Simulation summary

W7Mo intermetallic [No. 166], neutral vacancy on the tungsten sublattice (V_W) (site 2 of 3), 32-atom cell; r²SCAN; mean outward shift of the defect site's first shell of neighbours: -0.021 Å; largest shift of a host atom: 0.026 Å
CuLi4NBr2 [No. 71], (100)-oriented surface, 9.1 Å film; HISS+SOC; calculated smallest direct gap: 1.244 eV
cesium potassium sodium phosphide CsKNaP [No. 164]; GGA-PBEsol (remark: without LO-TO splitting); highest zone-center phonon frequency: 182 cm⁻¹
Cu2SnCl6 [R3], sheet, 1 layer; r2SCAN+D3(BJ); electron affinity: 4.95 eV
titanium silicide Ti5Si [No. 65], (100)-oriented surface, 7.8 Å film; GGA-PBEsol; density of states within about 0.2 eV of the Fermi level: 1.428 states/eV per atom
TiBi4 intermetallic [No. 15]; r²SCAN; density of states within about 0.2 eV of the Fermi level: 0.606 states/eV per atom
hafnium vanadium nitride Hf2VN3 [No. 164], (10-10)-oriented surface, 5.4 Å film; r2SCAN+SOC (remark: doubtful: it includes the strain energy of another functional's geometry); surface energy: 2.37 J/m²
Hf4CuZn3 intermetallic [No. 123], neutral hafnium on the copper site (Hf_Cu), 32-atom cell; r²SCAN; density of states within about 0.4 eV of the Fermi level: 0.716 states/eV per atom
niobium tungsten molybdenum silicide Nb2WMoSi8 [No. 35], neutral interstitial hydrogen (H_i), 36-atom cell; HSE06; density of states within about 0.4 eV of the Fermi level: 0.213 states/eV per atom
CsRb3Zn2Sn2 [Pm]; GGA-PBEsol; calculated widest gap near the Fermi level: 0.483 eV; calculated gap between filled and empty levels: 0.483 eV
zirconium tin sulfide ZrSnS4 [No. 8]; HSE06+D3; lattice constant a: 25.15 Å; lattice constant b: 3.643 Å; lattice constant c: 6.394 Å; density: 3.961 g/cm³; mean distance to the nearest neighbour: 2.544 Å; β of the conventional cell: 104.6 °
Pd9CuIn2 intermetallic [No. 123]; r2SCAN+D3(BJ)-ATM; density of states within about 0.4 eV of the Fermi level: 0.765 states/eV per atom
K8Na3Tl13 [R-3m], neutral Na-on-Tl antisite (next to 5 K, 1 Na and 6 Tl), 24-atom cell, from the pure elements; r²SCAN; formation energy: 0.70 eV
Ge2STe [P21/m], (010) surface, 4.0 Å film; HSE06; surface energy: 0.14 J/m²
KH2NiPO5 [Pmn21], (100) surface, 11.0 Å film; r²SCAN; ionization potential: 5.54 eV
Ir2Co5 intermetallic [No. 166]; MACE-MPA-0 (machine-learned potential); lowest optical phonon at the zone centre (negative if imaginary): 46.86 cm⁻¹
niobium tungsten vanadium sulfide NbWV2S8 [No. 44]; HSE06+D3(BJ) (remark: doubtful: the cell isn't fully relaxed); density of states within about 0.4 eV of the Fermi level: 0.178 states/eV per atom; spin polarisation near the Fermi level: 5.05 %; largest spin moment on one atom: 1.047 μB
IrAgCu6 intermetallic [No. 123], neutral copper on the iridium site (Cu_Ir), 32-atom cell; GGA-PBEsol; density of states within about 0.4 eV of the Fermi level: 0.509 states/eV per atom
NaCuC2 [P4/mmm], (110) surface, 7.9 Å film; HSE06; ionization potential: 5.95 eV
lithium manganese fluoride LiMnF4 [No. 14], (001)-oriented surface, 13.1 Å film; r2SCAN+rVV10; net magnetic moment: 0.67 μB per atom
CrMn2Ni intermetallic [No. 225], (110)-oriented surface, 4.0 Å film; GGA-PBEsol (remark: doubtful); net magnetic moment: 1.06 μB per atom
MgWRh6 [P4/mmm]; r2SCAN+SOC; density of states within about 0.4 eV of the Fermi level: 0.799 states/eV per atom
bismuth rhodium bromide BiRhBr6, neutral vacancy on the rhodium sublattice (V_Rh) in a sheet, 32-atom cell, from the pure elements; r2SCAN+D3(BJ) (remark: doubtful: it includes the strain energy of another functional's geometry); formation energy: 3.53 eV
Ba3Na3AsSb2, (10-10)-oriented slab, about 7 Å thick (on the ordered crystal's own axes), with Sr for the outermost Ba; HSE06; electron affinity: 2.91 eV
In3Ga2P4Sb [Cm], (010) surface, 6.2 Å film; TM; electron affinity: 4.65 eV
lanthanum bismuth oxide LaBiO3 [No. 14], (010)-oriented surface, 12.7 Å film; GGA-PBEsol; mean distance to the nearest neighbour: 2.201 Å; distance between the film's outermost nuclei: 11.18 Å; shortest distance between two atoms: 2.102 Å
potassium nickel iridium chloride KNiIrCl6 [No. 149], neutral chlorine self-interstitial (Cl_i), 27-atom cell, from the pure elements; r²SCAN; formation energy: 0.82 eV
VWSn intermetallic [No. 139], tantalum-for-vanadium substitution (Ta_V), 1 in 10; GGA-PBEsol; substitution energy: 0.34 eV
copper niobium oxide Cu3Nb2O8 [No. 2], scandium-for-copper substitution (Sc_Cu) (site 2 of 2), 8.33% Sc; HSE12 (remark: not the ground state; doubtful); calculated widest gap near the Fermi level: 2.528 eV [measured: Cu3Nb2O8 (P-1): band gap 2.5 eV (film, 145 nm, 295 K, UV-vis absorption edge)]
Nb2CuZn3 intermetallic [No. 194], neutral vacancy on the copper sublattice (V_Cu), 36-atom cell; HSE06; density of states within about 0.4 eV of the Fermi level: 0.640 states/eV per atom
VMnRuCo intermetallic [No. 216]; PET-OMat-S (machine-learned potential) (remark: without LO-TO splitting); highest zone-center phonon frequency: 239 cm⁻¹
CsIn3 [I-4m2]; HSE06; calculated widest gap near the Fermi level: 0.214 eV; calculated gap between filled and empty levels: 0.214 eV